Calculated properties

Q: What does PBEsol give for a substitutional gold dopant in Pd (Fm3̄m) (1 in 27)?
A: The lattice constant a is 3.882 Å, the mean distance from the doped site to its 12 nearest neighbours is 2.757 Å and the change in volume per atom is 0.624 %.

Task: estimate the PBE result for cadmium replacing gallium in GaAlB₂N₄ (P3m1) (1 in 4).
Answer: lattice constant a 2.889 Å, lattice constant c 9.689 Å, mean distance from the doped site to its 4 nearest neighbours 2.082 Å and change in volume per atom 2.163 %

Task: estimate the PBE result for iron replacing gallium (site 2 of 2) in InGa₂Al₂As₅ (Imm2) (1 in 6).
Answer: lattice constant a 4.116 Å, lattice constant b 4.107 Å, lattice constant c 29.15 Å, mean distance from the doped site to its 4 nearest neighbours 2.429 Å and change in volume per atom -0.441 %

Q: What does PBE give for Sn substituting for Sc in Sc2AlN3 (Immm) (1 in 10)?
A: The lattice constant a is 3.084 Å, the lattice constant b is 4.469 Å, the lattice constant c is 9.268 Å, the mean distance from the doped site to its 6 nearest neighbours is 2.218 Å and the change in volume per atom is 0.361 %.

Q: What does PBEsol give for BaSrNF (R3m)?
A: The lattice constant a is 3.822 Å, the lattice constant c is 19.38 Å, the density is 5.242 g/cm³, the mean distance to the nearest neighbour is 2.637 Å and the shortest distance between two atoms is 2.624 Å.

Q: What does rev-vdW-DF2 give for GeSb₂Se₂Te₂ (R3m)?
A: The lattice constant a is 4.153 Å, the lattice constant c is 40.06 Å, the density is 6.072 g/cm³, the mean distance to the nearest neighbour is 2.904 Å and the mean spacing of the layers is 13.35 Å.

Q: What does PBEsol give for chromium replacing platinum in Cs₂PtH₆ (Fm3̄m) (1 in 4)?
A: The lattice constant a is 8.848 Å, the mean distance from the doped site to its 6 nearest neighbours is 1.697 Å and the change in volume per atom is -0.070 %.

Task: estimate the PBE+D3(BJ) result for SnPtS4 (P2/m).
Answer: lattice constant a 5.317 Å, lattice constant b 3.628 Å and lattice constant c 6.249 Å

Task: estimate the PBEsol result for CdHg₅Te₆ (P1).
Answer: lattice constant a 4.530 Å, lattice constant b 7.796 Å and lattice constant c 11.07 Å

Task: estimate the PBEsol result for SnSi₃O₈ (Pmmm).
Answer: lattice constant a 2.816 Å, lattice constant b 6.159 Å, lattice constant c 6.214 Å, density 5.099 g/cm³, mean distance to the nearest neighbour 1.806 Å and mean distance from Si to its 6 nearest neighbours 1.829 Å

Q: What does PBE+D3(BJ) give for chromium replacing molybdenum (site 3 of 4) in Mo₄S₇Se (Pm) (1 in 8) (remark: doubtful)?
A: The lattice constant a is 5.453 Å, the lattice constant b is 3.150 Å, the lattice constant c is 12.16 Å, the mean distance from the doped site to its 6 nearest neighbours is 2.323 Å and the change in volume per atom is -1.117 %.

Task: estimate the PBE result for InBTeF₄ (F4̄3m).
Answer: lattice constant a 7.726 Å

Task: estimate the r2SCAN result for CaBi₂ (Cmcm).
Answer: lattice constant a 4.776 Å, lattice constant b 17.43 Å, lattice constant c 4.509 Å, density 8.107 g/cm³, mean distance to the nearest neighbour 3.267 Å and shortest distance between two atoms 3.153 Å
In experiments on it, a = 4.721, c = 4.619 Å (ZrSi2-type orthorhombic, 273 K, Cmcm setting, powder X-ray diffraction, on the paper's own axes).

Task: estimate the r2SCAN result for fluorine replacing oxygen in stishovite (SiO₂) (1 in 16).
Answer: lattice constant a 4.263 Å, lattice constant c 2.690 Å, mean distance from the doped site to its 3 nearest neighbours 1.986 Å and change in volume per atom 4.530 %

Task: estimate the PBE result for Ga substituting for Al in TiTaAlC (P-3m1) (1 in 8).
Answer: lattice constant a 3.081 Å, lattice constant c 13.83 Å, mean distance from the doped site to its 12 nearest neighbours 2.974 Å and change in volume per atom -0.117 %

Task: estimate the r2SCAN result for Zn₂SiGeAs₄ (I4̄).
Answer: lattice constant a 5.638 Å and lattice constant c 11.07 Å